Simulation summary

SevenNet-l3i5 (machine-learned potential) predicts that LiNa<sub>2</sub>CuSe<sub>2</sub> (space group P-6m2) (+1% isotropic strain within the (0001) plane) has a lowest optical phonon at the zone centre (negative if imaginary) of 38.59 cm⁻¹.
PET-OMat-S (machine-learned potential) predicts that AuCrS2 (space group P-3m1) has a lowest optical phonon at the zone centre (negative if imaginary) of -53.90 cm⁻¹.
PET-OMat-S+D3(BJ) (machine-learned potential) gives ordered InTe<sub>0.5</sub>Se<sub>0.375</sub>S<sub>0.125</sub> (space group P3m1) a lowest optical phonon at the zone centre (negative if imaginary) of 11.44 cm⁻¹.
DFT-LDA predicts that YOCl (space group P4/nmm) has a lowest optical phonon at the zone centre (negative if imaginary) of 109.6 cm⁻¹, a mean electronic relative permittivity of 4.511, a long-wavelength refractive index (mean over directions) of 2.124 and a birefringence (extraordinary less ordinary index) of -0.057.
SevenNet-l3i5+D3(BJ) (machine-learned potential) predicts that a 2D form of gallium(II) telluride (under an in-plane biaxial strain of +1.5%) has a lowest optical phonon at the zone centre (negative if imaginary) of 30.53 cm⁻¹.
DFT (PBE) predicts that ordered Mg<sub>0.5</sub>Zn<sub>0.5</sub>O (space group P-4m2) (-1% isotropic strain within the (001) plane) has a lowest optical phonon at the zone centre (negative if imaginary) of 175.9 cm⁻¹ and a mean electronic relative permittivity of 3.755.
r2SCAN meta-GGA gives ordered AlP<sub>0.25</sub>As<sub>0.5</sub>Sb<sub>0.25</sub> (space group R3m) (uniaxial strain ε = -0.5% along [0001]) a lowest optical phonon at the zone centre (negative if imaginary) of 53.19 cm⁻¹.
GFN1-xTB (tight binding) predicts that ScGa3N4 (space group Pm-3m) (+1.5% biaxial strain in the (110) plane, other dimensions held) has a lowest optical phonon at the zone centre (negative if imaginary) of 94.95 cm⁻¹.
SevenNet-0 (machine-learned potential) predicts that ordered Hf<sub>0.25</sub>Zr<sub>0.75</sub>S<sub>2</sub> (space group R-3m) has a lowest optical phonon at the zone centre (negative if imaginary) of 54.22 cm⁻¹.
PET-OMAD-S (machine-learned potential) gives ordered Ga<sub>0.5</sub>Al<sub>0.5</sub>As<sub>0.5</sub>Sb<sub>0.5</sub> (space group P3m1) a lowest optical phonon at the zone centre (negative if imaginary) of 49.30 cm⁻¹.
DFT (PBE) predicts that Cr3Si-type Mo<sub>3</sub>Pt has a lowest optical phonon at the zone centre (negative if imaginary) of 90.51 cm⁻¹.
DFT (PBE) gives 4H-carborundum (+4.5% biaxial strain parallel to (0001), zero out-of-plane strain) a lowest optical phonon at the zone centre (negative if imaginary) of 189.1 cm⁻¹ and a mean electronic relative permittivity of 7.425. As measured, unstrained SiC (4-layer polytype, P63mc) has an electronic permittivity of 6.56 (in the basal plane, long-wavelength limit of Cauchy fit to measured indices).